Compound  Symmetry  Case  Functional  Remark  Result  observed
MgZn3Se4  P-4m2  -  r2SCAN  -  formation energy -1.00 eV per atom  -
hexagonal TiNbGaC  P-6m2, no. 187  -  HSEsol  -  volume per atom 13.5 Å³ per atom  -
triclinic C$_{20}$H$_{10}$N$_{4}$O$_{2}$  P-1, no. 2  P = 2 GPa  rVV10  -  volume per atom 9.1 Å³ per atom  C20H10N4O2 (P-1) at ambient pressure: volume 10.30 Å³/atom (296 K, diffraction)
monoclinic GaAlN$_{2}$  Cm, no. 8  (001) in-plane biaxial strain of -0.8%  LDA  -  m$_{e}$* 0.26 m_e  -
monoclinic CoAgRu$_{6}$  P2/m, no. 10  -  r2SCAN  -  density of states within about 0.2 eV of the Fermi energy 0.982 states/eV per atom; spin polarisation of the electronic states near the Fermi level -8.30 %; maximum local spin moment 2.037 Bohr magnetons  -
Ru2Pd3Pt3  C222  -  PBEsol  -  density of states within about 0.2 eV of the Fermi energy 1.341 states/eV per atom; arithmetic mean of the Voigt and Reuss shear moduli 114.7 GPa; VRH Young's modulus 301.9 GPa; polycrystalline Poisson's ratio ν (Hill average) 0.316; longitudinal wave speed c$_{L}$ in a polycrystal 5.163 km s⁻¹; polycrystalline transverse sound velocity 2.677 km s⁻¹  -
rhombohedral LaYScAlO$_{6}$  R3, no. 146  uniaxially strained by -1.5% along [11-20], zero transverse strain  r2SCAN  doubtful  harmonic mean of the directional hole effective masses 1.831 m_e  -
monoclinic Y$_{2}$Mn$_{2}$Ga$_{2}$B  C2/m, no. 12  (100) in-plane biaxial strain of +1%, no out-of-plane cell relaxation  HSE06  -  density of states within about 0.2 eV of the Fermi energy 0.366 states/eV per atom; E(ε) − E(0) 2.604 meV per atom; average of the two in-plane principal stresses (tension taken as positive) 2.414 GPa  -
orthorhombic CaVSe$_{3}$  Pnma, no. 62  -  HSE06  -  calculated bandgap energy 0.00 eV  -
monoclinic Ca$_{2}$W$_{2}$N$_{5}$  C2/m, no. 12  +4.5% shear deformation between [010] and [001]  TM  -  density of states within about 0.2 eV of the Fermi energy 0.196 states/eV per atom  -
orthorhombic Sc$_{3}$In$_{2}$N$_{5}$  Immm, no. 71  -  PBEsol  -  polycrystalline transverse sound velocity 4.510 km s⁻¹; elastic-constant Debye temperature T$_{D}$ 655.2 K  -
tetragonal CsKGa$_{2}$Pb$_{2}$  P4mm, no. 99  -  HSEsol  doubtful: the k-mesh, or the interpolation on it, may be too coarse  density of states within about 0.2 eV of the Fermi energy 0.189 states/eV per atom  -
monoclinic C$_{2}$As$_{2}$F$_{12}$N$_{2}$Te$_{4}$  P2$_{1}$/c, no. 14  -  rVV10  without LO-TO splitting  highest Γ-point phonon frequency 2295 cm-1  -
monoclinic Pt$_{4}$MgGa$_{5}$  Cm, no. 8  uniaxially strained by +2% along [001]  CHGNet 0.3.0 (machine-learned potential)  doubtful: it relaxed to a cell whose proportions differ from the given one's by over 8%  volume per atom 17.2 Å³ per atom  -
ε-Au$_{3}$In  -  -  BEEF-vdW  -  density of states within about 0.2 eV of the Fermi energy 0.338 states/eV per atom  -
tetragonal Nb$_{2}$Co$_{3}$Al  P4/mmm, no. 123  -  PET-OMat-S (machine-learned potential)  -  B$_{0}$ 187 GPa  -